Calculated properties

When AlB3N4 in P-6m2 is calculated with LDA, the theoretical E_g is 2.85 eV.
When wurtzstannite SnZnCu2S4 is calculated with HSEsol, the theoretical E_g is 1.18 eV.
We ran PBEsol+D3(BJ) on CuSbS2 in C2/m and found that its density of states at the Fermi level is 0.147 states/eV per atom.
We ran EAM (force field) on MoTi in Cmmm (pressurized to 4 GPa) (remark: doubtful: it relaxed to a cell whose proportions differ from the given one's by over 8%) and found that its average volume per atom is 16.1 Å³ per atom.
We ran PBE on SnSi3O8 in C2/m (+2% uniaxial strain along [010]) and found that its theoretical lowest direct band-gap energy E_dir is 2.890 eV.
We ran r²SCAN on ordered Mg0.5Zn0.5O in P3m1 and found that its average volume per atom is 11.8 Å³ per atom.
We ran GW (G0W0 from LDA) on B1 BaS (pressurized to 2 GPa) and found that its theoretical lowest direct band-gap energy E_dir is 3.682 eV. Measurements on BaS (NaCl type, Fm-3m) at ambient pressure find a smallest direct gap of 3.94 eV (single crystal, 2 K, direct gap at X point).
We ran PBE on Pd4Ni3 in R-3m and found that its mean density of states in a window of roughly ±0.2 eV centred on E_F is 1.557 states/eV per atom, its spin polarisation of the electronic states near the Fermi level is -68.69 % and its maximum local spin moment is 0.882 μB.
When ordered TiSi0.5Ge0.5O4 in Immm (+0.5% (001) biaxial strain) is calculated with LDA, the theoretical E_g is 1.07 eV.
We ran PBEsol on Cu2InGaO4 in P-3m1 (-2.4% biaxial strain in the (0001) plane) and found that its theoretical lowest direct band-gap energy E_dir is 1.012 eV.
When Li3Sb in Fm-3m (+2.4% (111) biaxial strain) is calculated with B3LYP, the theoretical lowest direct band-gap energy E_dir is 3.052 eV. In experiments on Li3Sb (Fm-3m), the smallest direct gap is 3.1 eV (film, optical).
When PdAuSn2 in P-3m1 (-1% uniaxial strain along [0001]) is calculated with PBEsol, the avg. transverse strain ε_T is 0.372 %.
We ran PET-OMAD-S (machine-learned potential) on sinoite (Si2N2O) (pressurized to 16 GPa) (remark: without LO-TO splitting) and found that its ω_max(Γ) is 1057 cm^-1.
We ran HSE06+D3(BJ) on AlInO3 in P63/mmc and found that its theoretical E_g is 3.79 eV.
We ran PBEsol on a free-standing 2D crystal of PbCr2GeI2 (+1% in-plane biaxial strain) and found that its net magnetization is 1.36 μB per atom.
We ran rigid-ion Morse (force field) on ordered Mg2Sn0.5Si0.5O4 in F-43m and found that its average volume per atom is 10.8 Å³ per atom.
We ran PBEsol on Bi2FeAlO6 in R3 (+2.25% shear strain between [1-100] and [0001]) and found that its average nearest-neighbor distance ⟨d_NN⟩ is 1.991 Å, its shortest Fe–neighbor distance in the first coordination shell is 1.941 Å and its d_max from Fe to its first coordination shell is 2.187 Å.
When TaHfSi3Ge in Cm is calculated with PET-OMat-S (machine-learned potential), the incompressibility is 136 GPa.
We ran PBE on Cr2Hf4BN in P-3m1 and found that its crystal density is 11.07 g cm⁻³, its average nearest-neighbor distance ⟨d_NN⟩ is 2.447 Å, its unit-cell parameter a is 3.190 Å, its unit-cell edge length c is 14.35 Å and its Cr-site bond length averaged over the 12 nearest neighbours is 3.026 Å.
When Ni4GeSi3 in Pm is calculated with PBE, the average volume per atom is 12.6 Å³ per atom.
We ran PBE on Co4Fe in I4/mmm (uniaxial strain ∥ [100]: +2%) and found that its mean density of states in a window of roughly ±0.2 eV centred on E_F is 0.931 states/eV per atom, its spin polarisation of the electronic states near the Fermi level is -65.34 % and its maximum local spin moment is 2.549 μB.
When ordered Hg0.5Zn0.5Se0.5Te0.5 in P3m1 is calculated with Stillinger-Weber (force field), the lowest q = 0 optical phonon frequency ν_opt (minus sign if imaginary) is 56.52 cm^-1.
When TmAg2B2C in I4/mmm is calculated with PBE, the heat of formation is -0.03 eV atom⁻¹.
When defect chalcopyrite Al2HgTe4 (pressurized to 2 GPa) is calculated with PBEsol, the volume change is -5.450 %.
When WC in P63mc is calculated with vdW-DF2, the mean density of states in a window of roughly ±0.4 eV centred on E_F is 0.555 states/eV per atom.
When Ag4SbAs in P4mm is calculated with PET-OMat-S (machine-learned potential), the average volume per atom is 20.4 Å³ per atom.
When HfNiSi in F-43m (+2.25% uniaxial strain along [001]) is calculated with HSE06, the theoretical lowest direct band-gap energy E_dir is 1.497 eV.
When a free-standing 2D crystal of PbTiPBr (at the lattice parameters of ZrPbPBr) is calculated with PBEsol, the average nearest-neighbor distance ⟨d_NN⟩ is 2.580 Å, the thickness d from the bottommost to the topmost atom is 6.883 Å and the Ti-site bond length averaged over the 5 nearest neighbours is 2.563 Å.
We ran PW91 on GaCu2ScO4 in P312 (remark: doubtful: it includes the strain energy of another functional's geometry) and found that its heat of formation is -1.84 eV atom⁻¹.
When CrNbS4 in P-6m2 (-0.5% biaxial strain in the (0001) plane) is calculated with rev-vdW-DF2 (remark: doubtful), the average volume per atom is 17.7 Å³ per atom.
We ran PBE on H2PbFe2As2O10 in C2/m (-3% biaxial strain in (100), no Poisson relaxation) and found that its net magnetization is 0.52 μB per atom.
When Pb3ZrTi2O9 in Pmm2 (-0.5% biaxial strain in the (001) plane) is calculated with PBEsol, the strain energy is 0.331 meV atom⁻¹ and the avg. in-plane stress (+ = tension) is -0.764 GPa.